orthorhombic W3MoSe6Te2 [No. 25]; PET-OMat-S+D3(BJ) (machine-learned potential); shear modulus (VRH average) 34.81 GPa; aggregate Young's modulus Y (VRH) 86.06 GPa; Voigt-Reuss-Hill Poisson ratio ν_VRH 0.236
monoclinic Cd3ZnS4 [No. 8], -1.2% [100] uniaxial strain; PBE+D3(BJ); calculated lowest direct band-gap energy E_dir 1.300 eV
tetragonal CuO [No. 131], -1.5% (001) biaxial strain; GGA-PBE; average volume per atom 11.0 Å3/atom; vs experiment: unstrained CuO (C2/c): volume 10.13 Å³/atom (diffraction)
cubic PbTiO3, in the BaTiO3 lattice; PET-OMat-S (machine-learned potential) (remark: without LO-TO splitting); highest phonon wavenumber at q = 0 (without LO–TO splitting) 426 cm-1; vs experiment: unstrained PbTiO3 (tetragonal, P4mm): highest zone-centre phonon 794 cm⁻¹ (single crystal, A1(LO3) mode, Raman)